Calculated properties

We ran SG4 on LuScZnIn in I4/mmm and found that its average volume per atom is 21.0 Å³ per atom.
When monoclinic Nb3Si5As in C2 is calculated with DFT (PBEsol), the average volume per atom is 14.6 Å³ per atom.
We ran r2SCAN meta-GGA on trigonal PdCs2F6 in P-3m1 and found that its average volume per atom is 18.5 Å³ per atom. Experiment gives PdCs2F6 (Fm-3m) a volume of 20.25 Å³/atom (diffraction).
We ran mBEEF on hexagonal In3PdRh2Mg3 in P-62m and found that its average volume per atom is 17.4 Å³ per atom.
We ran optB88-vdW on Mo2N in P63/mmc and found that its average volume per atom is 12.3 Å³ per atom. When Mo2N (I41/amd) is measured, the volume is 11.76 Å³/atom (diffraction).
We ran r2SCAN+rVV10 on monoclinic BiAsSe2Te in P21/m (3 GPa) and found that its average volume per atom is 26.2 Å³ per atom.
When orthorhombic Ca3SiF2 in Cmcm is calculated with DFT (PBEsol), the average volume per atom is 20.9 Å³ per atom.
We ran r2SCAN meta-GGA on tetragonal BiCa4TeSBr in I-4m2 and found that its average volume per atom is 29.8 Å³ per atom.